compound; symmetry; case; theory; remark; result; lab value
tetragonal BaO6SrTi2; I4mm, No. 107; -; DFT-HSE06; -; calculated direct band gap 3.34 eV; BaO6SrTi2 (alloy, Pm-3m): smallest direct gap 3.96 eV (film, optical transmittance)
tetragonal Nb2Si; I4/mcm, No. 140; (001)-oriented surface; DFT-r2SCAN; -; vacuum work function 4.5 eV; -
chalcopyrite As2CdSi; -; -; DFT-r2SCAN; -; "lattice thermal conductivity κa at 300 K from r2SCAN BTE calculations 7.91 W/m·K; r2SCAN lattice thermal conductivity κL in the b direction at 300 K from the phonon Boltzmann equation 7.91 W/m·K; lattice thermal conductivity along the c axis at 300 K (BTE, r2SCAN) 7.12 W/m·K; phonon mean free path at 50% cumulative lattice thermal conductivity at 300 K (BTE, r2SCAN) 243.4 nm; lattice contribution to the thermal conductivity at 300 K (directional average, single isotope per element, r2SCAN + BTE) 7.76 W/m·K; proportion of heat-carrying phonon scattering due to four-phonon interactions in an r2SCAN BTE calculation at 300 K 13.8 %"; -
rhombohedral AlCdSbSe; R3m, No. 160; -; r2SCAN's bands fitted to HSE06's (with spin-orbit coupling); -; band-gap energy of the bands employed, from HSE06 with spin-orbit coupling (SOC) 1.06 eV; -
Pb3SnTe4; P4/mmm; (110) surface; r2SCAN+rVV10; -; ionization potential 4.5 eV; -
hexagonal N3SnTi4; P6_3/mmc, No. 194; (10-10)-oriented surface; DFT-r2SCAN; -; surface energy γ 1.6 J/m2; -
orthorhombic ClErS; Pmmn, No. 59; -; HSE06+D3; -; atomic volume 25 Å³/atom; -
monoclinic Bi3ScSe6; P2_1/m, No. 11; temperature: 300, bands: hse06, doping: 19; Boltzmann transport at a constant relaxation time (r2SCAN's bands fitted to HSE06's, with spin-orbit coupling); -; "S (p = 10¹⁹ cm⁻³, T = 300 K, constant τ) 287 μV/K; hole conductivity effective mass at 300 K and a carrier concentration of 10¹⁹ cm⁻³ 0.90 m_0; hole Fermi-surface complexity factor (carrier density 10¹⁹ cm⁻³, T = 300 K) 1.0; (S²σ)_max for hole doping (CRTA, τ = 10 fs, T = 300 K) 3.8 μW/(cm K²); p-type PF_max (best axis, 300 K, τ = 10 fs) 5.7 μW/(cm K²); p-type power factor anisotropy at 300 K (best-axis peak over worst-axis value at the same doping) 2.4"; -
rhombohedral NaPd2Te3; R-3m, No. 166; -; DFT-r2SCAN; -; "density 6.12 g cm⁻³; formation energy with respect to competing phases 34 meV/atom; atomization energy per atom 3.20 eV atom⁻¹; DOS at the Fermi level 0.05 per eV per atom"; -
monoclinic F8RaY2; C2/m, No. 12; -; DFT-r2SCAN; -; magnetization M 0.0 μ_B/atom; -
tetragonal CoK2O7V2; P-42_1m, No. 113; -; Boltzmann equation in r2SCAN+U; -; "proportion of κ_lat due to intermode phonon tunnelling at 300 K (Boltzmann transport, r²SCAN+U) 37.86 %; mean relative phonon linewidth at 300 K (BTE, r2SCAN+U) 6.61 %"; -
monoclinic Ag2CuGeO4; C2/m, No. 12; -; r2SCAN+U; the magnetic order is undecided; magnetization M 0.1 μ_B/atom; -
orthorhombic PdSbZr; Pnma, No. 62; -; r2SCAN, with independent particles; -; "film k at 248 nm 2.00; index of refraction of the film at 248 nm 2.17"; -
O4SiZn2-II; -; temperature: 300; DFT-HSE06; -; κL,c (300 K, BTE, HSE06) 12.85 W/m·K; -
double perovskite Ba2MgO6W; -; -; DFT-HSE06; -; formation energy per atom -2.8 eV atom⁻¹; -
Nb3AuAl3; Cmcm; -; r2SCAN, from the Fermi surface; -; average plasma frequency 2.88 eV; -
orthorhombic BaS4Y2; Pnma, No. 62; -; Boltzmann equation in r2SCAN; -; "relative coherence contribution to the lattice thermal conductivity at 300 K (BTE, r2SCAN) 6.52 %; ratio of maximum to minimum directional lattice thermal conductivity at 300 K from the Boltzmann transport equation with the r2SCAN functional 2.07; 300 K lattice thermal conductivity (LTC) in the lowest-κ direction from r2SCAN Boltzmann transport calculations 2.31 W/m·K; mean fractional phonon linewidth ⟨Γ/ω⟩ at T = 300 K from r²SCAN 1.6 %; lattice thermal conductivity (κxx + κyy + κzz)/3 at 300 K (r2SCAN, BTE) 3.14 W/m·K"; -
orthorhombic MoTi; Cmmm, No. 65; -; DFT-PBEsol; -; formation energy per atom -0.1 eV atom⁻¹; -
trigonal Li2Ni3Zn4; P-3m1, No. 164; (10-13)-oriented surface, spin-unpolarized; DFT-r2SCAN; -; surface energy γ 1.3 J/m2; -
monoclinic IrY2Zn; P2_1/m, No. 11; -; phonons alone in r2SCAN, at 300 K; -; electron λ_mfp (300 K, r2SCAN) 3.7 nm; -
orthorhombic GaPr2; Pnma, No. 62; (101)-oriented surface; r2SCAN+rVV10; -; vacuum work function 3.3 eV; -
orthorhombic F9K5Th; Cmc2_1, No. 36; (023)-oriented surface; r2SCAN+rVV10; -; surface energy γ 0.5 J/m2; -
tetragonal MnNbPd6; P4/mmm, No. 123; -; DFT-r2SCAN; -; formation energy per atom -0.4 eV atom⁻¹; -
double perovskite Cl6Cs2NaSc; Fm-3m, No. 225; -; derived from HSE06, and from the Bethe-Salpeter equation (on r2SCAN's bands, from G0W0's gap), with any spin-orbit correction; -; spin-orbit-corrected transition energy of the lowest dipole-allowed exciton 5.87 eV; -